Calculated properties

compound	symmetry	case	theory	remark	calculated band gap [eV]	experiment
rhombohedral GeSe	R3m	-	DFT-PBE	doubtful	0.3	GeSe (Pnma): band gap 1.2 eV (optical)
ordered Ge$_{0.25}$Si$_{0.75}$ (11$\bar{2}$0) surface	R3m, rhombohedral	film thickness: 9.7 Å, termination: H	DFT-PBEsol	-	0.9	-
Ga2Al2P3As	Pmm2	-	GLLB-SC	-	2.3	-
tetradymite-type Bi$_{2}$Se$_{2}$Te	-	sheet, thickness of 3 layers	r2SCAN+D3(BJ)	-	0.9	bulk Bi2Se2Te (alloy, R-3m): band gap 0.25 eV (ARPES at 10-80 K)
Ca$_{2}$InN	Cmcm, orthorhombic	-	DFT-HSE06	-	0.0	band gap 0 eV (a metal, no gap)
GaSe	P6$_{3}$/mmc, hexagonal	-	WC	-	0.0	GaSe (phase not stated): band gap 2.13 eV (0 K)
ordered GeS$_{0.5}$Te$_{0.5}$ (11$\bar{2}$0) surface	R3m, rhombohedral	thickness t = 8.0 Å	HSE06@PBE	-	1.2	-
ordered W$_{0.5}$Mo$_{0.5}$Te$_{2}$	C2/m, monoclinic	sheet, thickness 1 layer	DFT (LDA)	-	1.1	-
Ru$_{2}$Al$_{3}$	I4/mmm, tetragonal	-	DFT-PBE	-	0.0	-
SiSn	P-6m2	-	DFT-PBE	doubtful: the gap is so narrow that the bands may be crossed or inverted	0.1	-
C40 CrSi$_{2}$ (0001) surface	-	thickness t = 10.5 Å	DFT-HSE06	-	0.3	bulk CrSi2 (P6222): band gap 0.3 eV (approximate value)
ordered AlP$_{0.5}$As$_{0.5}$ (11$\bar{2}$0) surface	R3m, rhombohedral	thickness t = 13.8 Å	DFT-PBEsol	-	0.8	-
GaAlS$_{3}$	R$\bar{3}$, rhombohedral	-	PBEsol+D3(BJ)	-	1.7	-
InAlPAs	P3m1	-	HSE03	-	1.3	-
AgGaSeTe (11$\bar{2}$0) surface	P3m1, trigonal	thickness t = 3.8 Å	PBE+D3(BJ)	-	1.8	-
ordered ZnS$_{0.8}$Te$_{0.2}$	I$\bar{4}$m2, tetragonal	-	DFT (LDA)	-	0.9	-